PET-OMat-S (machine-learned potential) gives Y4SiSeS2 (P2/m) a VRH shear modulus G of 45.90 GPa, a Young's modulus (Voigt–Reuss–Hill average) of 114.7 GPa and a Poisson's ratio (Voigt–Reuss–Hill average) of 0.250.
SevenNet-l3i5 (machine-learned potential) gives Sc4AuGa3 (P4/mmm) a VRH shear modulus G of 13.00 GPa, a Young's modulus (Voigt–Reuss–Hill average) of 36.99 GPa, an elastic stiffness c11 of 88.17 GPa, an elastic stiffness c12 of 82.04 GPa, an elastic stiffness c13 of 73.17 GPa and an elastic stiffness c33 of 90.34 GPa.
MACE-MPA-0 (machine-learned potential) gives Ag12In3Au intermetallic (Fmm2) a VRH shear modulus G of 22.70 GPa, a Young's modulus (Voigt–Reuss–Hill average) of 61.70 GPa, a highest Γ-point phonon frequency of the simulation cell of 140.0 cm⁻¹, a mixing energy relative to Ag3In and Ag3Au in the Pmmn structure of -0.725 meV/atom, a Poisson's ratio (Voigt–Reuss–Hill average) of 0.359 and a polycrystalline longitudinal sound velocity of 3.183 km s⁻¹.
Experimentally, MgF2 (P42/mnm) has a shear modulus of 54.7 GPa (298 K, ultrasonic pulse superposition), a Young's modulus of 117 GPa (tetragonal, ceramic), a C11 of 137 GPa (tetragonal, single crystal, 298 K), a C12 of 90.03 GPa (single crystal, 300 K), a C13 of 62 GPa (single crystal) and a C33 of 201 GPa (single crystal). hybrid DFT (HSE06) gives rutile MgF2 (P42/mnm) a VRH shear modulus G of 54.18 GPa, a Young's modulus (Voigt–Reuss–Hill average) of 137.8 GPa, an elastic stiffness c11 of 138.9 GPa, an elastic stiffness c12 of 87.76 GPa, an elastic stiffness c13 of 62.95 GPa and an elastic stiffness c33 of 204.8 GPa.
DFT (r2SCAN) predicts that MnPd3Al4 (P4/mmm) (remark: doubtful) has a VRH shear modulus G of 56.65 GPa, a Young's modulus (Voigt–Reuss–Hill average) of 150.0 GPa, an elastic stiffness c11 of 184.7 GPa, an elastic stiffness c12 of 109.8 GPa, an elastic stiffness c13 of 130.1 GPa and an elastic stiffness c33 of 166.5 GPa.
SevenNet-0 (machine-learned potential) predicts that ScRuNiZn intermetallic (F-43m) has a VRH shear modulus G of 29.92 GPa, a Young's modulus (Voigt–Reuss–Hill average) of 83.29 GPa, an elastic stiffness c11 of 158.1 GPa, an elastic stiffness c12 of 113.2 GPa, an elastic stiffness c44 of 36.29 GPa and a Poisson's ratio (Voigt–Reuss–Hill average) of 0.392.
PET-OMat-S (machine-learned potential) gives Zr4CN (I41md) a VRH shear modulus G of 84.68 GPa, a Young's modulus (Voigt–Reuss–Hill average) of 216.2 GPa, an elastic stiffness c11 of 275.8 GPa, an elastic stiffness c12 of 95.28 GPa, an elastic stiffness c13 of 104.2 GPa and an elastic stiffness c33 of 295.8 GPa.
PET-MAD-S 1.6 (machine-learned potential) predicts that barium molybdenum tungsten selenide (BaMo2WSe3) (P21/m) has a VRH shear modulus G of 28.02 GPa, a Young's modulus (Voigt–Reuss–Hill average) of 71.03 GPa, a highest Γ-point phonon frequency of the simulation cell of 263.1 cm⁻¹, a mixing energy relative to BaMo3Se3 and BaW3Se3 in the P63/m structure of -3.448 meV/atom, a Poisson's ratio (Voigt–Reuss–Hill average) of 0.268 and a polycrystalline longitudinal sound velocity of 3.369 km s⁻¹.
PET-OMAD-S (machine-learned potential) predicts that CaCu2Al2 (P4/nmm) has a VRH shear modulus G of 19.00 GPa, a Young's modulus (Voigt–Reuss–Hill average) of 52.42 GPa, an elastic stiffness c11 of 110.9 GPa, an elastic stiffness c12 of 36.60 GPa, an elastic stiffness c13 of 64.47 GPa and an elastic stiffness c33 of 101.7 GPa.
DFT (PBEsol) predicts that barium zinc oxide (BaZnO2) (P3121) has a VRH shear modulus G of 34.47 GPa, a Young's modulus (Voigt–Reuss–Hill average) of 92.07 GPa, an elastic stiffness c11 of 138.0 GPa, an elastic stiffness c12 of 76.79 GPa, an elastic stiffness c13 of 70.07 GPa and an elastic stiffness c33 of 130.6 GPa.
MACE-MPA-0 (machine-learned potential) gives Sn5Ge3Si4 (P3m1) a VRH shear modulus G of 23.13 GPa, a Young's modulus (Voigt–Reuss–Hill average) of 60.94 GPa, an elastic stiffness c11 of 82.19 GPa, an elastic stiffness c12 of 43.41 GPa, an elastic stiffness c13 of 34.59 GPa and an elastic stiffness c33 of 113.1 GPa.
MACE-MPA-0 (machine-learned potential) predicts that Ru2Co4PtGeSi4 (I4mm) has a VRH shear modulus G of 70.99 GPa, a Young's modulus (Voigt–Reuss–Hill average) of 191.0 GPa, a highest Γ-point phonon frequency of the simulation cell of 365.9 cm⁻¹, a mixing energy relative to RuCo2GeSi2 and RuCo2PtSi2 in the P4mm structure of -38.73 meV/atom, a Poisson's ratio (Voigt–Reuss–Hill average) of 0.345 and a polycrystalline longitudinal sound velocity of 5.637 km s⁻¹.
MACE-MPA-0 (machine-learned potential) predicts that Mg5Au6Ga intermetallic (Immm) has a VRH shear modulus G of 22.46 GPa, a Young's modulus (Voigt–Reuss–Hill average) of 61.46 GPa, a Poisson's ratio (Voigt–Reuss–Hill average) of 0.368, a polycrystalline longitudinal sound velocity of 3.177 km s⁻¹, a v_t (polycrystal) of 1.452 km s⁻¹ and a Debye temperature (elastic) of 186.5 K.
SevenNet-0 (machine-learned potential) gives scandium niobium silicide (ScNbSi) (I4/mmm) a VRH shear modulus G of 28.93 GPa, a Young's modulus (Voigt–Reuss–Hill average) of 80.58 GPa, an elastic stiffness c11 of 154.6 GPa, an elastic stiffness c12 of 114.2 GPa, an elastic stiffness c13 of 99.58 GPa and an elastic stiffness c33 of 189.9 GPa.
PET-OMat-S (machine-learned potential) predicts that Sb3Te2 (R-3m) (remark: doubtful: it relaxed to a cell whose proportions differ from the given one's by over 8%) has a VRH shear modulus G of 11.59 GPa, a Young's modulus (Voigt–Reuss–Hill average) of 31.53 GPa, an elastic stiffness c11 of 60.20 GPa, an elastic stiffness c12 of 24.52 GPa, an elastic stiffness c13 of 29.38 GPa and an elastic stiffness c33 of 52.29 GPa.
DFT (LDA) gives In2CS (P-4m2) a VRH shear modulus G of 37.88 GPa, a Young's modulus (Voigt–Reuss–Hill average) of 99.58 GPa, an elastic stiffness c11 of 162.8 GPa, an elastic stiffness c12 of 33.70 GPa, an elastic stiffness c13 of 70.00 GPa and an elastic stiffness c33 of 132.4 GPa.